Simulation summary

Task: estimate the r²SCAN result for Cs₂SiCl₅Br in I4mm, tetragonal.
Answer: ρ 3.289 g/cc, mean nearest-neighbour (NN) spacing 2.571 Å, unit cell dimension a 7.373 Å, c 10.24 Å and average Si-site bond length (6 nearest neighbors) 2.263 Å

Task: estimate the WC result for Hf3Ru4Zn in R-3m (+3% biaxial strain in the (0001) plane).
Answer: DOS within ~0.2 eV of E_F 0.476 states/eV per atom

Task: estimate the PBEsol result for V₅InC₂ in Immm, orthorhombic.
Answer: Debye temperature derived from elastic moduli 568.1 K

Task: estimate the r²SCAN result for BaCrF6 in R-3m (spins alternating (0001) planes).
Answer: unit cell dimension a 7.353 Å, c 7.095 Å, ρ 4.549 g/cc and mean nearest-neighbour (NN) spacing 1.951 Å
In the lab, BaCrF6 (R-3m) shows a = 7.328, c = 7.137 Å (diffraction).

Task: estimate the r²SCAN result for Nb₆AlGaC₂ in Amm2, orthorhombic (+3% biaxial strain parallel to (010), zero out-of-plane strain).
Answer: mean nearest-neighbour (NN) spacing 2.327 Å, shortest bond length from Nb to its first coordination sphere 2.215 Å and longest Nb–X distance (X = first-shell neighbor) 2.242 Å

Task: estimate the HSE06 result for an atomically thin sheet of Sn₂HfS₆.
Answer: calculated lowest direct bandgap 2.434 eV

Q: What does vdW-DF-C09 give for FePd₂Ni in P2/m, monoclinic (at 8 GPa)?
A: The magnetic moment is 1.1 μB per atom.

Task: estimate the HSE06 result for Pd₃CoPtNi₇ in Pmm2, orthorhombic (cell parameters taken from Fe₃CoPtNi₇).
Answer: calculated band gap E_g 0.0 eV

Q: What does r²SCAN+rVV10 give for C5Cl3MnO5Sn in P21/c?
A: The m_e* is 1.85 m_0.

Q: What does PET-OMat-S (machine-learned potential) give for Pd₉InPb₂ in P3̄m1, trigonal?
A: The second-order elastic constant C44 is 37.76 GPa, the VRH Poisson's ratio is 0.349, the longitudinal acoustic velocity (polycrystalline average) is 3.937 km s⁻¹, the shear sound speed (polycrystalline) is 1.894 km s⁻¹ and the Debye temperature derived from elastic moduli is 246.1 K.

Task: estimate the TPSS result for MoCo in Pm3̄m, cubic (remark: not the ground state).
Answer: volume per atom 13 Å³/atom

Q: What does HSE06 give for W3Mo4 in I4/mmm?
A: The ΔH_f is 0.0 eV per atom.